Calculated properties

Ge4AsP3 (I4mm), at 6 GPa by PBEsol => electronic density of states near the Fermi level (within about 0.2 eV) 0.204 states/eV per atom
wolframite-type zinc tungstate, +2% uniaxial strain along [010], other dimensions held by AM05 => theoretical band gap 2.77 eV
Cu2AlBS4 (I-4) by PBEsol => lowest optical phonon frequency at Γ (imaginary shown as negative) 89.81 1/cm, directionally averaged lattice thermal conductivity κL at 300 K 7.624 W/m-K, basal-plane (⊥ c) lattice thermal conductivity at T = 300 K 7.283 W/m-K, c-axis κ_lat at 300 K 8.306 W/m-K, lattice thermal conductivity (κxx + κyy + κzz)/3 at 300 K with one isotope per element 7.680 W/m-K
Sc3GaAl2N6 (P3m1) by MACE-MPA-0 (machine-learned potential) => bulk elastic modulus 159 GPa
rhombohedral praseodymium aluminate by PBEsol => volume per atom 10.5 Å³ per atom [observed: volume = 10.78 Å³/atom (diffraction)]
Ti₂W (I4/mmm, #139), +1.5% biaxial strain in the (001) plane by r2SCAN (remark: doubtful) => distance from titanium to the furthest atom in its first coordination sphere 3.271 angstrom
NbMnRu₂ (P4/mmm, #123) by PBEsol => formation energy from the elements -0.12 eV/atom
LuIn₄GaN₆ (C2/m, #12) by PET-OMAD-S (machine-learned potential) => volume per atom 12.1 Å³ per atom
Li₄AgCl₅ (R3m, #160), +2% uniaxial strain along [1-100] by PBEsol => volume per atom 21.3 Å³ per atom
CsAgOsO₄ (I4̄, #82) by PBEsol => bulk elastic modulus 19 GPa
InAl₂N₃ (P3m1, #156) by PBEsol on HSE06 bands with spin–orbit coupling => mean mobility of electrons over crystal directions at 300 K 858.8 cm²/(V s), 300 K electron mobility parallel to the basal plane 788.4 cm²/(V s), mobility of electrons parallel to the c axis at T = 300 K 999.5 cm²/(V s), electron mobility along the stress direction at 300 K 999.5 cm²/(V s), average electron mobility perpendicular to the stress at 300 K 788.4 cm²/(V s), Tr(μh)/3 at T = 300 K 27.36 cm²/(V s)
Cd₂Si₂AsN₃ (C2, #5) by MS-B86bl => theoretical band gap 0.35 eV
MgTiIrZn (F4̄3m, #216) by r2SCAN => electronic density of states near the Fermi level (within about 0.2 eV) 0.708 states/eV per atom, avg. Fermi velocity vF 3.409 10⁵ m/s, ħω_p (directional average) 4.051 eV, ρ × λ (directional average) 11.16 10⁻¹⁶ Ω m²
HgIn₄P₄Se (R3m, #160) by GAM => volume per atom 27.3 Å³ per atom
Ti₃MoRh₂ (P4/mmm, #123) by PBEsol (remark: without LO-TO splitting) => highest optical phonon frequency at Γ 306 1/cm
VPd₂Zn (P4/mmm, #123) by r2SCAN => ρ 9.824 g/cm3, mean nearest-neighbour (NN) spacing 2.672 angstrom, unit-cell parameter a 2.748 angstrom, lattice parameter c 7.368 angstrom, average Pd-site bond length (12 nearest neighbors) 2.701 angstrom